Simulation summary

SrScS2 [R-3m]; HSE06; elastic Debye temperature θD 434.1 K
SrZnSi [P-6m2], with the lattice vectors of LaZnSi; r2SCAN; elastic Debye temperature θD 382.3 K
zincblende Sn0.5Ge0.5; GFN1-xTB (tight binding); elastic Debye temperature θD 221.8 K
VMnFeIn [F-43m]; PBEsol (remark: doubtful); elastic Debye temperature θD 436.2 K
ScCoBC [Pm], Pm order with 100% unlike pairs; MACE-MPA-0 (machine-learned potential); elastic Debye temperature θD 635.8 K
MoPdPt [Cmmm]; PBEsol; elastic Debye temperature θD 382.0 K
Ba2Cu2HfS5 [C2/m]; r2SCAN; elastic Debye temperature θD 290.4 K
Ag5Al4 [I4/mmm]; PET-MAD-S 1.6 (machine-learned potential); elastic Debye temperature θD 219.8 K
Ti3SnN [Cmcm]; PBEsol; elastic Debye temperature θD 461.8 K
La4PTe2Se [P2/m]; HSE06; elastic Debye temperature θD 256.4 K
Pd2AuSn [P4/mmm]; HSE06 (remark: doubtful: it relaxed to a cell whose proportions differ from the given one's by over 8%); elastic Debye temperature θD 192.7 K
Mo2ZnC [R-3m]; r2SCAN; elastic Debye temperature θD 431.2 K
Co2BiAsS2 [P21]; PBEsol; elastic Debye temperature θD 432.0 K
TiTe3Se [Ama2]; PBEsol; elastic Debye temperature θD 206.7 K
RhIn2 [Fmmm]; PET-OMat-S (machine-learned potential); elastic Debye temperature θD 242.8 K
SrAgAs [P-6m2]; PBEsol; elastic Debye temperature θD 256.1 K; vs lab value: SrAgAs (P63/mmc): Debye temperature 220 K (single crystal, calorimetric, low-temperature Cp/T fit with T^3 and T^5 terms)